Computed values

Mg4Te3S (space group Cm)
functional: r2SCAN meta-GGA
electron effective mass: 0.29 mₑ

Zn3InGaO6 (space group R3m), +3.6% biaxial strain in the (0001) plane, other dimensions held
functional: DFT (PBEsol)
remark: doubtful: the differences between the cells may be largely numerical noise or rounding
electron effective mass: 0.16 mₑ
experiment: unstrained Zn3InGaO6 (R-3m): electron mass = 0.2 m_e (Seebeck coefficient against carrier density)